First-principles data

Within DFT (r2SCAN), Y3Au2In (space group P4/mmm) (-1% biaxial strain in the (100) plane) is found to have a lattice constant c of 11.05 Å, a density of 8.919 g/cm³, a mean distance to the nearest neighbour of 3.107 Å, a shortest distance from Au to its first shell of neighbours of 3.063 Å, a longest distance from Au to its first shell of neighbours of 3.141 Å and a strain normal to the (100) plane of 1.132 %. CsMg4PAs2 (space group P4/mmm) (-2% biaxial strain parallel to (100)) was studied in DFT (r2SCAN), where its lattice constant c equals 10.51 Å, its density equals 3.348 g/cm³, its mean distance to the nearest neighbour equals 2.755 Å, its shortest distance from P to its first shell of neighbours equals 2.715 Å, its longest distance from P to its first shell of neighbours equals 2.744 Å and its strain normal to the (100) plane equals 0.641 %. Within hybrid DFT (HSE06), Cd2Zn4S3Se3 (space group P3m1) (+0.5% biaxial strain parallel to (10-10)) is found to have a lattice constant c of 20.12 Å, a density of 4.836 g/cm³, a mean distance to the nearest neighbour of 2.442 Å, a shortest distance from Zn to its first shell of neighbours of 2.355 Å, a longest distance from Zn to its first shell of neighbours of 2.475 Å and a strain normal to the (10-10) plane of -0.448 %. Experimentally, unstrained TiO (P-62m) has a = 4.994, c = 2.877 Å (single crystal, X-ray diffraction). Experimentally, unstrained TiO (phase not stated) has a density of 4.95 g/cm³ (298 K). Within DFT (r2SCAN), TiO (space group P-62m) (-2.4% biaxial strain parallel to (10-10)) is found to have a lattice constant c of 2.800 Å, a density of 5.333 g/cm³, a mean distance to the nearest neighbour of 1.989 Å, a shortest distance from Ti to its first shell of neighbours of 1.942 Å, a longest distance from Ti to its first shell of neighbours of 2.082 Å and a strain normal to the (10-10) plane of 1.753 %. Within DFT-PBEsol, SrSnHgO2Cl2 (space group Cm) (remark: doubtful) is found to have a lattice constant c of 7.735 Å and a mean distance from the Sr site to its 3 nearest neighbours of 2.523 Å. Sc3Ni2Zn (space group P4/mmm) (+2.4% biaxial strain parallel to (100)) was studied in DFT-PBEsol, where its lattice constant c equals 9.793 Å, its density equals 5.319 g/cm³, its mean distance to the nearest neighbour equals 2.749 Å, its shortest distance from Zn to its first shell of neighbours equals 2.885 Å, its longest distance from Zn to its first shell of neighbours equals 3.321 Å and its strain normal to the (100) plane equals -2.273 %. Within DFT (r2SCAN), ordered In0.5Ga0.5P0.25As0.75 (space group R3m) (+1% biaxial strain parallel to (10-10)) is found to have a lattice constant c of 41.06 Å, a density of 5.131 g/cm³, a mean distance to the nearest neighbour of 2.498 Å, a shortest distance from In to its first shell of neighbours of 2.576 Å, a longest distance from In to its first shell of neighbours of 2.659 Å and a strain normal to the (10-10) plane of -0.656 %. Experimentally, unstrained GaS (3-layer polytype, R-3m) has a = 3.605, c = 23.45 Å (powder X-ray diffraction). Experimentally, unstrained GaS (hexagonal (lamellar), P63/mmc) has a density of 3.86 g/cm³. GaS (space group R-3m) (-3% uniaxial strain along [11-20]) was studied in r²SCAN+D3(BJ), where its lattice constant c equals 23.27 Å, its density equals 4.005 g/cm³, its mean distance to the nearest neighbour equals 2.311 Å, its shortest distance from S to its first shell of neighbours equals 2.311 Å, its longest distance from S to its first shell of neighbours equals 2.330 Å and its mean transverse strain equals 0.569 %. In the lab, unstrained SrCuTeF (P4/nmm) shows a = 4.247, c = 9.2 Å (diffraction cell quoted from ICSD entry 183708). Within DFT (r2SCAN), SrCuTeF (space group P4/nmm) (uniaxial strain ε = -2.4% along [100]) is found to have a lattice constant c of 9.347 Å, a density of 6.030 g/cm³, a mean distance to the nearest neighbour of 2.564 Å, a shortest distance from Cu to its first shell of neighbours of 2.644 Å, a longest distance from Cu to its first shell of neighbours of 2.963 Å and a mean transverse strain of 0.772 %. Within DFT (r2SCAN), BaIr (space group R-3m) (remark: doubtful: the run may have ended in a false, metastable or unconverged electronic or spin state) is found to have a lattice constant c of 26.35 Å and a density of 7.457 g/cm³. Within DFT-PBEsol, ordered CsMg0.5Zn0.5As0.75P0.25 (space group Fmm2) (remark: doubtful) is found to have a lattice constant c of 17.35 Å. Within DFT (r2SCAN), Li2PbS3 (space group Imm2) (remark: doubtful: two programs disagree under PBEsol) is found to have a lattice constant c of 5.617 Å. Within DFT (r2SCAN), Ba2MnZn2P2O2 (space group I4/mmm) (remark: doubtful: two programs disagree under PBEsol) is found to have a lattice constant c of 19.17 Å. Within DFT (r2SCAN), Cr3N2 (space group R-3m) (-2.4% uniaxial strain along [1-100]) is found to have a lattice constant c of 21.57 Å, a density of 7.101 g/cm³, a mean distance to the nearest neighbour of 1.954 Å, a shortest distance from N to its first shell of neighbours of 1.941 Å, a longest distance from N to its first shell of neighbours of 2.020 Å and a mean transverse strain of 0.541 %. Within DFT (r2SCAN), MgLi2SiTe4 (space group I-42m) (uniaxial strain ε = +2% along [100]) is found to have a lattice constant c of 12.55 Å, a density of 3.925 g/cm³, a mean distance to the nearest neighbour of 2.620 Å, a shortest distance from Li to its first shell of neighbours of 2.731 Å, a longest distance from Li to its first shell of neighbours of 2.736 Å and a mean transverse strain of -0.785 %. Experimentally, unstrained H4NBr (P4/nmm) has a = 5.826, c = 4.136 Å (diffraction). Experimentally, unstrained H4NBr (solid, Pm-3m) has a density of 2.429 g/cm³ (298 K, cubic). Within HSE06+D3, gamma-H4NBr (space group P4/nmm) (uniaxial strain ε = +1.5% along [100]) is found to have a lattice constant c of 4.106 Å, a density of 2.403 g/cm³, a mean distance to the nearest neighbour of 1.253 Å, a shortest distance from H to its first shell of neighbours of 1.031 Å, a longest distance from H to its first shell of neighbours of 1.032 Å and a mean transverse strain of -0.410 %. Within DFT (r2SCAN), LuMo5 (space group P4/mmm) (uniaxial strain ε = -1% along [100]) is found to have a lattice constant c of 10.10 Å, a density of 10.73 g/cm³, a mean distance to the nearest neighbour of 2.744 Å, a shortest distance from Mo to its first shell of neighbours of 2.680 Å, a longest distance from Mo to its first shell of neighbours of 3.188 Å and a mean transverse strain of 0.289 %. Within DFT-PBEsol, RbHSe (space group P-1) is found to have a lattice constant c of 7.046 Å, a density of 3.258 g/cm³, a mean distance to the nearest neighbour of 2.024 Å and a mean distance from Rb to its 10 nearest neighbours of 3.415 Å. BaCuO4 (space group P-1) was studied in hybrid DFT (HSE06) (remark: doubtful: two programs disagree under PBEsol), where its lattice constant c equals 6.085 Å. Experiment gives unstrained Cu3AsS4 (I-42m) c = 10.44 Å. Experiment gives unstrained Cu3AsS4 (tetragonal, I-42m) a density of 4.38 g/cm³ (natural mineral, minor Sb). Within DFT (r2SCAN), Cu3AsS4 (space group I-42m) (uniaxial strain ε = +3% along [100]) is found to have a lattice constant c of 10.36 Å, a density of 4.478 g/cm³, a mean distance to the nearest neighbour of 2.273 Å, a shortest distance from Cu to its first shell of neighbours of 2.273 Å, a longest distance from Cu to its first shell of neighbours of 2.310 Å and a mean transverse strain of -1.108 %. Ru2Ga3 (space group I4/mmm) (uniaxial strain ε = -0.75% along [100]) was studied in DFT (r2SCAN), where its lattice constant c equals 14.28 Å, its density equals 9.942 g/cm³, its mean distance to the nearest neighbour equals 2.572 Å, its shortest distance from Ru to its first shell of neighbours equals 2.551 Å, its longest distance from Ru to its first shell of neighbours equals 3.118 Å and its mean transverse strain equals 0.233 %. CaHgO2 (space group R-3m) (uniaxial strain ε = +3% along [11-20]) was studied in hybrid DFT (HSE06), where its lattice constant c equals 18.69 Å, its density equals 6.316 g/cm³, its mean distance to the nearest neighbour equals 2.075 Å, its shortest distance from Ca to its first shell of neighbours equals 2.374 Å, its longest distance from Ca to its first shell of neighbours equals 2.404 Å and its mean transverse strain equals -0.650 %. AgCuF6 (space group P312) was studied in DFT (r2SCAN) (remark: doubtful), where its lattice constant c equals 4.651 Å. Within rVV10, ZnN2F2 (space group C2/m) (remark: doubtful) is found to have a lattice constant c of 7.848 Å. Within r²SCAN+D3(BJ), TiSnTaSe6 (space group P3m1) (-1% biaxial strain parallel to (10-10)) is found to have a lattice constant c of 18.32 Å, a density of 6.583 g/cm³, a mean distance to the nearest neighbour of 2.607 Å, a shortest distance from Ta to its first shell of neighbours of 2.611 Å, a longest distance from Ta to its first shell of neighbours of 2.620 Å and a strain normal to the (10-10) plane of 0.376 %. In the lab, unstrained FePt (ordered FePt, P4/mmm) shows a = 2.719, c = 3.722 Å (small tetragonal cell). In the lab, unstrained FePt (tetraferroplatinum, tetragonal, P4/mmm) shows a density of 15.16 g/cm³. Within DFT (r2SCAN), fct FePt (uniaxial strain ε = +1% along [100]) is found to have a lattice constant c of 3.714 Å, a density of 14.90 g/cm³, a mean distance to the nearest neighbour of 2.686 Å, a shortest distance from Fe to its first shell of neighbours of 2.686 Å, a longest distance from Fe to its first shell of neighbours of 2.757 Å and a mean transverse strain of -0.260 %. N (space group Immm) (P = 4.5 GPa) was studied in r²SCAN+D3(BJ) (remark: doubtful: two programs disagree under rev-vdW-DF2), where its lattice constant c equals 4.265 Å. LiLa2CuO2S2 (space group P-4m2) (-1.6% biaxial strain parallel to (100)) was studied in DFT (r2SCAN), where its lattice constant c equals 8.424 Å, its density equals 5.519 g/cm³, its mean distance to the nearest neighbour equals 2.357 Å, its shortest distance from O to its first shell of neighbours equals 2.339 Å, its longest distance from O to its first shell of neighbours equals 2.369 Å and its strain normal to the (100) plane equals 0.903 %. ordered ZrIn0.5Al0.5 (space group P4/mmm) (-1% biaxial strain parallel to (100)) was studied in DFT (r2SCAN), where its lattice constant c equals 8.619 Å, its density equals 6.635 g/cm³, its mean distance to the nearest neighbour equals 2.972 Å, its shortest distance from Zr to its first shell of neighbours equals 2.948 Å, its longest distance from Zr to its first shell of neighbours equals 3.172 Å and its strain normal to the (100) plane equals 0.701 %. Experiment gives unstrained MnCoGe (P63/mmc) a = 4.067, c = 5.284 Å (neutron diffraction). Ni2In-type MnCoGe (uniaxial strain ε = -1.5% along [11-20]) was studied in DFT (r2SCAN), where its lattice constant c equals 5.338 Å, its density equals 8.160 g/cm³, its mean distance to the nearest neighbour equals 2.445 Å, its shortest distance from Co to its first shell of neighbours equals 2.332 Å, its longest distance from Co to its first shell of neighbours equals 2.718 Å and its mean transverse strain equals 0.484 %. In the lab, unstrained MgGeN2 (Pna21) shows a density of 4.41 g/cm³ (X-ray density, X-ray powder diffraction). Within DFT (r2SCAN), MgGeN2 (space group R-3m) (-1% biaxial strain parallel to (10-10)) is found to have a lattice constant c of 14.71 Å, a density of 5.606 g/cm³, a mean distance to the nearest neighbour of 2.057 Å, a shortest distance from Mg to its first shell of neighbours of 2.169 Å, a longest distance from Mg to its first shell of neighbours of 2.186 Å and a strain normal to the (10-10) plane of 0.425 %. Within hybrid DFT (HSE06), K2ZnGeCl6 (space group R3) (+1.5% biaxial strain parallel to (10-10)) is found to have a lattice constant c of 22.65 Å, a density of 2.058 g/cm³, a mean distance to the nearest neighbour of 2.461 Å, a shortest distance from Zn to its first shell of neighbours of 2.192 Å, a longest distance from Zn to its first shell of neighbours of 2.194 Å and a strain normal to the (10-10) plane of -1.535 %.